Simulation summary

| Crystal | Space group | System | Method | Remark | Result | measured |
|---|---|---|---|---|---|---|
| Zn2Ni3In | R-3m, No. 166 | - | PET-OMat-S (machine-learned potential) | - | volume 14.6 Å³ per atom | - |
| Ga2Al3PBi4 | R3m, No. 160 | on the lattice of Ga2Al3PSb4 | optB88-vdW | - | N(E) within ~0.2 eV of EF 0.052 states/eV per atom | - |
| In5N4As | I-4m2, No. 119 | - | r2SCAN meta-GGA | - | formation energy per atom -0.03 eV per atom | - |
| La2W2O9 | P-1 | - | MACE-MPA-0+D3(BJ) (machine-learned potential) | - | volume 13.7 Å³ per atom | volume = 13.37 Å³/atom (293 K, diffraction) |
| SrLaPd2 | P4/mmm, No. 123 | - | DFT (PBEsol) | doubtful | avg. Fermi velocity vF 4.991 10⁵ m/s | - |
| TaCoRh | C2/m, No. 12 | - | DFT-LDA | - | volume 13.3 Å³ per atom | - |
| Ga2SeS | R3m | - | PBEsol on HSE06 bands + SOC | - | directionally averaged electron mobility at 300 K 102.0 cm²/Vs; basal-plane electron mobility at 300 K 101.0 cm²/Vs; μe,∥c (300 K) 103.8 cm²/Vs; average in-plane electron mobility at 300 K (strain plane) 101.0 cm²/Vs; mobility of electrons along the normal to the strained plane at T = 300 K 103.8 cm²/Vs; μp at 300 K (isotropic average) 79.42 cm²/Vs | Ga2SeS (alloy, P63/mmc): electron mobility = 80 cm²/(V s) (1.5e+12 carriers per cm³, 295 K, Hall mobility, Hall effect) |
| KNa2PO3S | Cm, No. 8 | - | DFT (PBEsol) | - | me* 0.42 m0 | - |
| LaRhNiP2 | I-4m2 | - | WC | - | N(E) within ~0.2 eV of EF 0.764 states/eV per atom | - |
| MgCd3SeTeS2 | Amm2 | - | MACE-MPA-0 (machine-learned potential) | - | transverse sound velocity vt of the polycrystalline aggregate 1.802 km s⁻¹; ΘD (elastic) 196.1 K | - |
| MgZn2In2Se6 | P1 | -2% biaxial strain in the (100) plane | HSE06 hybrid DFT | without LO-TO splitting | ω_max(Γ) 318 cm⁻¹ | - |
| CaTlSbBr2Cl4 | C2, No. 5 | - | DFT-LDA | doubtful | me* 1.24 m0 | - |
| cubic barium tin oxide | Pm-3m, No. 221 | - | TPSS | - | volume 14.4 Å³ per atom | volume = 13.87 Å³/atom (diffraction) |
| K2NaLiZn2Se4 | C222 | - | WC | - | formation energy per atom -0.96 eV per atom | - |
| IrCuMg4 | P4/mmm, No. 123 | on the lattice of IrCuIn4 | vdW-DF-cx | - | N(E) within ~0.2 eV of EF 0.342 states/eV per atom | - |
| Be2Zn2S3Te | Amm2, No. 38 | at 4 GPa | DFT (PBEsol) | - | εs 8.9 | - |